| formula | space group | system | functional | result | experimental value |
|---|---|---|---|---|---|
| NbO-type molybdenum mononitride | - | (100) surface | DFT (r2SCAN) | surface energy γ 1.8 J/m² | - |
| Zn$_{2}$PtNb$_{4}$ | Cmmm, no. 65 | (100) surface | DFT (r2SCAN) | E$_{vac}$ − E$_{F}$ 4.6 eV | - |
| YTaSb2O7 | C2221 | - | hybrid DFT (HSE06) | calculated E$_{g}$ 3.2 eV | - |
| SnGa$_{4}$Sb$_{2}$Te | I$\bar{4}$2m, no. 121 | - | HSEsol | calculated smallest direct band-gap energy E$_{g}$,dir 0.81 eV; calculated density 5.59 g/cm³; decomposition energy ΔE$_{d}$ (compound minus competing phases) 19 meV/atom | - |
| CdLi$_{4}$Ge$_{2}$TeSe$_{6}$ | Cc, no. 9 | - | the study of doping limits (r²SCAN, against HSE06's band edges) | E$_{C}$ − E$_{F}$ at the n-type doping limit 0.90 eV; p-type doping limit relative to the valence band maximum 0.87 eV; min(n-type doping limit below CBM, p-type doping limit above VBM) 0.87 eV | - |
| W$_{2}$Ta$_{5}$Hf$_{2}$N$_{10}$ | Pmm2, no. 25 | - | DFT (r2SCAN) | net magnetic moment μ 0.0 μ_B/atom | - |
| SnZnLiNaS$_{4}$ | I$\bar{4}$, no. 82 | - | r²SCAN+rVV10 | G 13 GPa; modulus of elasticity in tension 35 GPa | - |
| Sr$_{3}$TeS$_{2}$ | P$\bar{3}$m1, no. 164 | - | hybrid DFT (HSE06) | calculated E$_{g}$ 2.3 eV | - |
| AlGa$_{5}$O$_{9}$ | P$\bar{3}$, no. 147 | - | hybrid DFT (HSE06) | calculated smallest direct band-gap energy E$_{g}$,dir 5.33 eV | - |
| RuCoSc$_{2}$ | Fm$\bar{3}$m, no. 225 | (111) surface | DFT (r2SCAN) | E$_{vac}$ − E$_{F}$ 3.5 eV | - |
| xenotime-type scandium phosphate | - | - | DFT (r2SCAN) | calculated density 3.69 g/cm³; decomposition energy ΔE$_{d}$ (compound minus competing phases) -151 meV/atom; E$_{coh}$ 6.29 eV per atom | density 3.71 g/cm³ (pretulite, calculated from X-ray cell) |
| antifluorite Rb2Se | Fm-3m | - | r²SCAN's harmonic phonons | zero-point correction to E$_{g}$ from r2SCAN phonons, excluding lattice expansion -170 meV; vibrational correction to E$_{g}$ at room temperature and fixed lattice constants from r2SCAN lattice dynamics -382 meV | - |
| As$_{2}$Te$_{3}$ (arsenic tritelluride) | P2$_{1}$/c, no. 14 | - | r²SCAN+rVV10 | V/N 31 Å3/atom | As2Te3 (C2/m): volume 28.45 Å³/atom (diffraction) |
| Ba6VMo5O24 | P-1 | element: O | r²SCAN+U | O vacancy formation energy E$_{vac}$ at the surface 0.01 eV | - |
| Cu$_{4}$CsP$_{2}$ | R$\bar{3}$m, no. 166 | - | DFT (r2SCAN) | calculated E$_{g}$ 0.0 eV | - |
| TlGeCl3 | Pna21 | - | r²SCAN+rVV10 | electron effective mass in the lightest direction 0.56 m_e; m*$_{e}$ along the heaviest axis 2.61 m_e; energy separation to the next conduction band at the CBM 0.17 eV; minimum interband spacing to the next-higher band over near-edge electron states 0.00 eV; energy of the lowest opposite-spin conduction state above the conduction band minimum 0.00 eV; effective hole mass m$_{h}$* along the direction of smallest mass 0.42 m_e | - |
| Sc$_{2}$BiSbO$_{8}$ | Cm, no. 8 | - | r²SCAN+rVV10 | bulk modulus B 180 GPa | - |
| Pt$_{2}$Y$_{4}$N | Pbam, no. 55 | - | DFT (r2SCAN) | ΔH$_{f}$ -1.2 eV per atom | - |
| Zr$_{3}$O$_{8}$Te | P$\bar{1}$, no. 2 | - | DFT (r2SCAN) | calculated density 5.95 g/cm³; E$_{coh}$ 6.53 eV per atom | - |
| Pd5AlI2 | I4/mmm | - | DFT (r2SCAN) | net magnetic moment μ 0.0 μ_B/atom | - |
| CuSr$_{4}$NaSb$_{2}$Te$_{2}$ | Pmmn, no. 59 | - | r²SCAN+rVV10 | calculated E$_{g}$ 0.7 eV | - |
| GdBeGe | P63/mmc | (10-12) surface | DFT (r2SCAN) | E$_{vac}$ − E$_{F}$ 3.7 eV | - |
| zinc-blende ZnO | - | - | r²SCAN's bands and phonons, by Fröhlich's formula | dimensionless Fröhlich carrier–phonon coupling (greater of α$_{e}$ and α$_{h}$, r²SCAN phonons) 1.7 | - |
| V$_{3}$Sr$_{5}$O$_{13}$ | P$\bar{6}$, no. 174 | - | HSEsol | ΔH$_{f}$ -3.0 eV per atom | - |